At the HSE06 hybrid DFT level, Li5Pd (P-62m) (on the lattice of Mg5Pd) shows a minimum optical phonon frequency ω_min at the Γ point (imaginary modes negative) of 68.68 cm⁻¹.

According to PET-OMat-S+D3(BJ) (machine-learned potential), Cs2SeCl4Br2 (I4/mmm) (remark: without LO-TO splitting) has a highest Γ-point phonon frequency of 256 cm⁻¹.

According to MACE-MPA-0 (machine-learned potential), NaCl-type cadmium sulfide (+1% biaxial strain in the (110) plane, other dimensions held) has an E(ε) − E(0) of 2.054 meV atom⁻¹ and an average in-plane stress (tensile positive) of 1.540 GPa.

According to OFR2, trinickel silicide (Pm-3m) has an average volume per atom of 10.4 Å^3/atom.

At the DFT-LDA level, Al4CS2O2 (Cmc2_1) shows an average volume per atom of 16.0 Å^3/atom.

At the PET-OMat-S (machine-learned potential) level, ordered Sb2Se0.5Te2.5 (C2/m) shows a bulk elastic modulus of 21 GPa.

According to HSE06 hybrid DFT, Li2Nb2Se3S (P3m1) (-3% uniaxial strain along [11-20]) has a theoretical Eg of 1.05 eV.

According to MACE-MPA-0 (machine-learned potential), TaNi3 (Pmmn) has an average volume per atom of 12.4 Å^3/atom. When it is measured, the volume is 12.34 Å³/atom (diffraction).